* PbRuTeO6 (P312), pressurized to 2.5 GPa: MACE-MPA-0 (machine-learned potential) (remark: without LO-TO splitting) ω_max(Γ) 582 1/cm
* LiYRhP (lithium yttrium rhodium phosphide) (F-43m): TM volume 15.2 Å³/atom
* Co3Ge (cobalt germanide) (Pm-3m): DFT-LDA (remark: doubtful) volume 10.4 Å³/atom
* CdInAlSe3Te (P1), +3.6% uniaxial strain along [100]: r2SCAN meta-GGA volume 29.6 Å³/atom
* CsRbAg2S2 (cesium rubidium silver sulfide) (P4mm): vdW-DF2 volume 30.0 Å³/atom
* Hf-Zr-Pd-Ag compound HfZrPd3Ag (Imm2): GGA-PBEsol formation energy per atom -0.66 eV per atom
* GaAs (gallium arsenide) (P4_2/mnm): GGA-PBEsol formation energy per atom -0.23 eV per atom; vs observed: GaAs (F-43m): formation enthalpy -17 kcal/mol, or -0.369 eV/atom (298 K)
* Tl2HSeBr (P2_1/m), under biaxial strain of +2.4% in the (001) plane: GGA-PBEsol volume 26.9 Å³/atom
* ordered Sc0.5Al0.5N (R-3m), -2.4% [11-20] uniaxial strain: SCAN+rVV10 volume 9.7 Å³/atom
* Na2LiRhH6 (sodium lithium rhodium hydride) (P-3m1), +1.6% (0001) biaxial strain, out-of-plane dimension fixed: PET-MAD-S 1.6 (machine-learned potential) (remark: without LO-TO splitting) ω_max(Γ) 1869 1/cm
* CaNiF6 (calcium nickel fluoride) (R-3), uniaxial [1-100] strain of +4.5%, laterally clamped: HSE06 hybrid DFT calculated minimum direct band gap 4.374 eV
* ordered Ba0.8Ca0.2Te (I4/mmm), under biaxial strain of +1.6% in the (110) plane: rev-vdW-DF2 strain-induced change in total energy 5.596 meV/atom, mean in-plane stress (negative in compression) 1.295 GPa
* SrPb2O2I2 (C2/m): rVV10 volume 28.9 Å³/atom
* Li5AlO4 (P2/m): GGA-PBEsol polycrystalline shear modulus in the Voigt-Reuss-Hill approximation 75.26 GPa, Hill-averaged Young's modulus 184.6 GPa, Hill-averaged Poisson ratio 0.226, longitudinal acoustic velocity (polycrystalline average) 8.934 km/s, speed of sound (shear waves, polycrystal) 5.314 km/s
* Zr2Si3C4Ge (R3m), pressurized to 6 GPa: GGA-PBEsol (remark: without LO-TO splitting) ω_max(Γ) 849 1/cm
* TaSnSe2 (tantalum tin selenide) (P-6m2), -2.25% [1-100] uniaxial strain: rev-vdW-DF2 volume 23.8 Å³/atom
* GaAl2BP4 (Pm): r2SCAN meta-GGA (remark: doubtful) one-third of the trace of the high-frequency dielectric tensor 8.665, long-wavelength refractive index n_∞ averaged over polarisation directions 2.944
* CuLu3Sb2Te2 (P-4m2): HISS (remark: doubtful) directionally averaged hole effective mass (harmonic mean) 0.933 mₑ
* InSb-I: MS2 volume 34.6 Å³/atom; vs observed: volume 33.85 Å³/atom (diffraction)
* ordered In0.75Ga0.25Se (R3m), under biaxial strain of -1.5% in the (0001) plane: HSE06+D3(BJ) volume 26.4 Å³/atom
* Sc2AsSe (Pmmn): DFT-LDA min. optical phonon freq. at Γ (imag. as negative) 89.85 1/cm
* InAl2N3 (Imm2), +3.6% biaxial strain in the (001) plane: r2SCAN meta-GGA volume 12.2 Å³/atom
* La3ZnN (lanthanum zinc nitride) (P4/mmm): MACE-MPA-0 (machine-learned potential) volume 24.9 Å³/atom
* ordered Ta0.5Nb0.5P (Pmm2): r2SCAN+rVV10+SOC density of electronic states g(E) within roughly 0.2 eV on either side of the Fermi level 0.091 states/eV per atom